First-principles data

According to PBEsol, CrGaF5 (space group Immm, orthorhombic) (under biaxial strain of +4.5% in the (010) plane) has a volume of 13.7 Å³/atom.
At the PBE+D3 level, a sheet of Bi2Te2Se shows a hole mass (harmonic mean over directions) of 0.328 m_e.
According to PBEsol, bcc Fe (space group Im-3m, cubic) has a volume of 11.0 Å³/atom. When Fe (Im-3m) is measured, the volume is 11.64 Å³/atom (10 K, diffraction).
According to PBE, Ni2GeSi (space group Pmn21) (-2.4% uniaxial strain along [100]) has a lattice constant a of 3.321 Å, a lattice constant b of 5.402 Å, a lattice constant c of 5.773 Å, a density of 6.995 g/cm³, a mean distance to the nearest neighbour of 2.325 Å and a shortest distance from Ni to its first shell of neighbours of 2.280 Å.
According to PET-OMAD-S (machine-learned potential), Sr3In (space group Fm-3m) has a formation energy of -0.16 eV/atom.
According to r2SCAN+SOC, Tl5Sb4Bi (space group I-4m2, tetragonal) (remark: doubtful: it includes the strain energy of another functional's geometry) has a formation energy of 0.09 eV/atom.
According to vdW-DF-cx, NiRhCo2 (space group P3m1, trigonal) (using the RuRhCo2 cell parameters) has a net magnetic moment of 1.17 μB/atom.
According to PET-OMat-S (machine-learned potential), RuIr3Si8 (space group C2/m, monoclinic) has a volume of 15.6 Å³/atom.
At the HSE06@PBE level, KNaPt4Se3S3 (space group Cm) (+0.8% biaxial strain in the (001) plane) shows a computed band gap of 1.68 eV.
According to HSE06@PBE, antifluorite K2O has a computed band gap of 3.30 eV.
At the PBE level, TaW3Si8 (space group I4/mmm, tetragonal) (uniaxial [001] strain of +3%) shows a density of states within about 0.4 eV of the Fermi level of 0.244 states/eV per atom, an energy relative to the unstrained cell of 16.09 meV/atom and a uniaxial stress, positive in tension of 12.04 GPa.
At the GFN1-xTB (tight binding) level, GaP (space group R-3m, rhombohedral) shows an energy relative to the zinc blende structure of 150.5 meV/atom.